Computed values

Formula  Space group  Case  Method  Remark  Result  expt.
monoclinic Pt5Pd  C2/m  -  DFT (PBEsol)  -  density of states within about 0.2 eV of the Fermi level 1.768 states/eV per atom  -
tetragonal Rb2TeCl4Br2  I4/mmm  at the lattice parameters of Cs2TeCl4Br2  WC  -  electron effective mass 0.66 electron masses  -
hexagonal CoRu9  P-6m2  -  DFT (PBEsol)  -  density of states within about 0.2 eV of the Fermi level 0.866 states/eV per atom; spin polarisation near the Fermi level -4.29 %; largest spin moment on one atom 1.174 μB  -
tetragonal AlMg8  I4/mmm  -  DFT (PBEsol)  without LO-TO splitting  highest zone-center phonon 242 cm⁻¹  -
orthorhombic NiPt2Zr3Si3  Imm2  -  PET-OMat-S (machine-learned potential)  without LO-TO splitting  highest zone-center phonon 329 cm⁻¹  -
TiCo4Cu  F-43m  -  EAM (force field)  without LO-TO splitting  highest zone-center phonon 439 cm⁻¹  -
orthorhombic InTlNa2Cl4  Imma  at the lattice parameters of Na2TlInBr4  DFT (LDA)  -  calculated smallest direct gap 3.244 eV  -
A15 IrTi3  Pm-3n  under uniaxial strain of +1.5% in the [110] direction  DFT (PBEsol)  doubtful: the cells may differ in a second way, such as a distortion that only some of them made, so their differences needn't come from the stated change  density of states within about 0.2 eV of the Fermi level 1.262 states/eV per atom  -
rhombohedral Zn3CdSe3Te  R3m  -  SOGGA  doubtful: it includes the strain energy of another functional's geometry  formation energy -0.50 eV per atom  -
trigonal VSiC2  P3m1  -  DFT (r2SCAN)  -  volume 10.9 Å³ per atom  -
orthorhombic CuCoRu2Ti4  Amm2  -  rev-vdW-DF2  -  calculated band gap 0.00 eV  -
triclinic C5H7N11O6  P-1  -  TM  -  calculated smallest direct gap 1.821 eV  -
Mg4Sc5Ni  P4/mmm  -1% uniaxial strain along [001]  DFT (PBEsol)  -  volume 21.2 Å³ per atom  -
LaMnAl6  P4/mmm  spins alternating (100) planes  MS-B86bl  -  magnetic moment 0.00 μB per atom  -
SrCo2O3  Cmmm  -  r2SCAN+SOC  doubtful  magnetic moment 0.47 μB per atom  -
LiSbO2  P4/nmm  -  MGGAC  -  electron effective mass 0.29 electron masses  -
cubic MnCsC3N3  Fm-3m  under uniaxial strain of -0.75% in the [111] direction  PBEsol+SOC  -  magnetic moment 0.12 μB per atom  -
RbKMg2BiSb  Aem2  -  DFT (r2SCAN)  -  formation energy -0.67 eV per atom  -
orthorhombic C13H9NSe  P2_12_12_1  -  rVV10  -  volume 10.5 Å³ per atom  volume = 10.91 Å³/atom (163 K, diffraction)
rhombohedral AlCr2ScO6  R3  ε = +1.6% along [0001], all other strain components zero  MGGAC  -  magnetic moment 0.60 μB per atom  -
tetragonal Cu5MnAs  P4/mmm  under 10 GPa  PBEsol+DMFT  -  calculated band gap 0.00 eV  -
anatase (TiO2)  -  +1% (001) biaxial strain  DFT (PBEsol)  -  static dielectric constant 60.3  unstrained TiO2 (anatase, I41/amd): static permittivity = 31 (average over directions)
tetragonal SrAs4O6Br2  I4/mmm  -  r2SCAN+D3(BJ)  -  density 5.309 g/cm³; mean distance to the nearest neighbour 2.202 Å; lattice constant a 3.599 Å; lattice constant c 31.06 Å; mean distance from the As site to its 4 nearest neighbours 2.032 Å  -
cubic In7Te  Fm-3m  under uniaxial strain of +1.5% in the [110] direction  MACE-MPA-0 (machine-learned potential)  -  volume 28.4 Å³ per atom  -
tetragonal Co4Pd3Pt  I4/mmm  -  vdW-DF-cx  -  density of states within about 0.2 eV of the Fermi level 1.199 states/eV per atom; spin polarisation near the Fermi level -76.08 %; largest spin moment on one atom 1.816 μB  -
rhombohedral Ga3InBSb5  R3m  -  DFT (PBEsol)  -  formation energy 0.11 eV per atom  -
monoclinic AgLuCa2Te4  P2/m  -  DFT (r2SCAN)  -  transverse speed of sound in a polycrystal 1.982 km/s; elastic Debye temperature 210.8 K  -
tetragonal TiBaSe3  I4/mcm  -  DFT (PBEsol)  -  volume 24.7 Å³ per atom  -
triclinic GaY3Se4S2  P1  under biaxial strain of +3.6% in the (001) plane, other dimensions fixed  DFT (PBEsol)  -  energy relative to the unstrained cell 24.02 meV/atom; mean in-plane stress, positive in tension 4.284 GPa  -
SrPd2SnP  I4mm  -2.4% biaxial strain in the (001) plane  MACE-MPA-0 (machine-learned potential)  -  energy relative to the unstrained cell 3.123 meV/atom; mean in-plane stress, positive in tension -0.918 GPa  -
cubic CuTi3  Pm-3m  -  EAM (force field)  -  volume 16.4 Å³ per atom  CuTi3 (P4/mmm): volume = 15.53 Å³/atom (diffraction)
Ag2SnSbTe4  P2/m  -  DFT (r2SCAN)  -  formation energy -0.15 eV per atom  -